Simulation summary

With rev-vdW-DF2, we obtain for trigonal Hf2SnS4Te2 [No. 156] (-2.4% biaxial strain in the (0001) plane) a mean atomic volume of 24.6 A^3/atom.
Calculations on orthorhombic SrCo2Ga5 [No. 71] with DFT (PBEsol) yield a computed VBM–CBM gap of 0.00 eV.
Calculations on trigonal CsK2I3 [No. 164] with DFT (r2SCAN) yield an electron effective mass of 0.35 m₀.
With GFN1-xTB (tight binding), we obtain for rhombohedral Pb3HgSe2Te2 [No. 166] a lowest optical phonon frequency at Γ (imaginary shown as negative) of 53.97 1/cm.
With MS0, we obtain for CsCl-type TiAu (at 2.5 GPa) (remark: doubtful) a net magnetic moment μ of 0.54 μB/atom.
Calculations on AlSiO3 [P-31m] with vdW-DF2 yield a computed lowest direct band-gap energy E_dir of 5.194 eV.
Calculations on BaZn2As2 [P-3m1] (-1% biaxial strain in the (0001) plane) with DFT (LDA) yield a strain energy per atom of 1.828 meV per atom and an average of the two in-plane principal stresses (tension taken as positive) of -1.325 GPa.
Calculations on CaIrO3-type magnesium metagermanate (at 2 GPa) with hybrid DFT (HSE06) yield a unit cell dimension a of 2.796 Å, a unit-cell edge length b of 9.296 Å, a lattice parameter c of 6.897 Å, a theoretical density of 5.370 g/cc, a mean nearest-neighbour distance of 1.920 Å and a minimum first-shell distance around O of 1.889 Å. When MgGeO3 (ilmenite, R-3) at ambient pressure is measured, the density is 4.97 g/cm³.
With DFT (LDA), we obtain for monoclinic AgZnGaS3 [No. 8] (remark: doubtful) a m_h* (harmonic average over directions) of 1.099 m₀.
With hybrid DFT (HSE06), we obtain for monoclinic Ga4Al2AsSb5 [No. 5] (-1% biaxial strain in the (001) plane) a longest Sb–X distance (X = first-shell neighbor) of 2.665 Å and a strain component in the direction normal to (001) of 0.724 %.
Calculations on hexagonal Ni5Cu [No. 187] with DFT (PBEsol) yield a net magnetic moment μ of 0.48 μB/atom.
Calculations on cubic silver phosphate [No. 218] (+2.25% biaxial strain in the (001) plane, other dimensions held) with MACE-MPA-0+D3(BJ) (machine-learned potential) yield a strain energy per atom of 7.876 meV per atom and an average of the two in-plane principal stresses (tension taken as positive) of 3.857 GPa.
With DFT (PBEsol), we obtain for orthorhombic Pb3HgS4 [No. 25] a formation energy of -0.40 eV atom⁻¹.
Calculations on cubic AlCo3 [No. 221] (+3% biaxial strain in the (001) plane) with PET-OMat-S (machine-learned potential) yield a mean atomic volume of 11.3 A^3/atom.
Calculations on C22F14 [P21/c] (-1% biaxial strain in the (010) plane) with HSE12 yield a computed VBM–CBM gap of 1.31 eV. As measured, C22F14 (P21/c) has a band gap of 2.5 eV (film, 10 nm).
Calculations on orthorhombic Nb2CoTa5 [No. 44] with MACE-MPA-0 (machine-learned potential) yield a lowest optical phonon frequency at Γ (imaginary shown as negative) of 69.40 1/cm.
Calculations on In4AsPSb2 [I-4] with HSE12s yield a computed VBM–CBM gap of 0.54 eV.
Calculations on tetragonal Sr5Pt2Sn [No. 140] with SevenNet-l3i5 (machine-learned potential) yield a lowest optical phonon frequency at Γ (imaginary shown as negative) of 36.26 1/cm.
With DFT (r2SCAN), we obtain for monoclinic ordered FeI2.5Br0.5 [No. 8] (on the lattice of Ir2I5Br) a net magnetic moment μ of 1.25 μB/atom.
With DFT (LDA), we obtain for wolframite indium tantalate [No. 13] (-3% uniaxial strain along [100]) a computed VBM–CBM gap of 3.63 eV.
Calculations on tetragonal Cs2SF2Br4 [No. 139] with DFT (PBEsol) yield a m_h* (harmonic average over directions) of 1.291 m₀.
Calculations on GdCo2Ge2 [I4/mmm] with PBEsol+SOC yield a density of electronic states g(E) within roughly 0.4 eV on either side of the Fermi level of 0.751 states/eV per atom, a largest local spin magnetic moment μ_spin of 6.772 μB and a maximum absolute m_orb over all atomic sites of 0.049 μB.
Calculations on rhombohedral lanthanum gallate [No. 167] with DFT (PBEsol) (remark: doubtful) yield a m_h* (harmonic average over directions) of 1.286 m₀.
Calculations on ScBi3Sb2S9 [P3m1] with HSE06+D3 yield a computed VBM–CBM gap of 1.03 eV.
Calculations on hexagonal HfSSe [No. 186] (-0.75% uniaxial strain along [1-100]) with r2SCAN+rVV10 yield a lattice parameter c of 12.24 Å, a theoretical density of 6.714 g/cc, a mean nearest-neighbour distance of 2.574 Å, a minimum first-shell distance around Se of 2.659 Å, a longest Se–X distance (X = first-shell neighbor) of 2.666 Å and an average lateral strain of 0.148 %.
With PET-MAD-S 1.6 (machine-learned potential), we obtain for orthorhombic Sn3Mg2Se2Te3 [No. 71] (-1.5% biaxial strain in the (001) plane) a strain energy per atom of 3.563 meV per atom and an average of the two in-plane principal stresses (tension taken as positive) of -1.394 GPa.
Calculations on orthorhombic ordered MgSe0.125Te0.875 [No. 25] (+1.5% uniaxial strain along [010]) with SCAN yield a m_h* (harmonic average over directions) of 0.491 m₀, a strain energy per atom of 0.849 meV per atom and a tension-positive uniaxial stress of 0.571 GPa.
With HSE06+D3, we obtain for orthorhombic carbon monoxide [No. 62] (at 0.5 GPa) a computed lowest direct band-gap energy E_dir of 7.441 eV.
Calculations on orthorhombic V2PdPtGe2 [No. 26] with MACE-MPA-0 (machine-learned potential) (remark: not the ground state) yield a lowest optical phonon frequency at Γ (imaginary shown as negative) of 62.69 1/cm.
With vdW-DF2, we obtain for rhombohedral ordered In0.25Ga0.75Sb0.75As0.25 [No. 160] (-3% uniaxial strain along [11-20]) a computed VBM–CBM gap of 0.00 eV.
Calculations on hcp nickel (-3% biaxial strain in the (10-10) plane, other dimensions held) with LDA (VWN) yield a density of electronic states g(E) within roughly 0.2 eV on either side of the Fermi level of 1.909 states/eV per atom, an avg. Fermi velocity v_F of 2.003 10⁵ m/s, a DOS spin polarization near E_F of -81.96 % and a largest local spin magnetic moment μ_spin of 0.599 μB. In experiments on unstrained Ni (Fm-3m), the ordered moment is 0.6 μB (for Ni, reduced to saturation at 0 K).
Calculations on monoclinic AgAu3Pb [No. 15] with DFT (PBEsol) (remark: doubtful) yield a density of electronic states g(E) within roughly 0.2 eV on either side of the Fermi level of 0.315 states/eV per atom.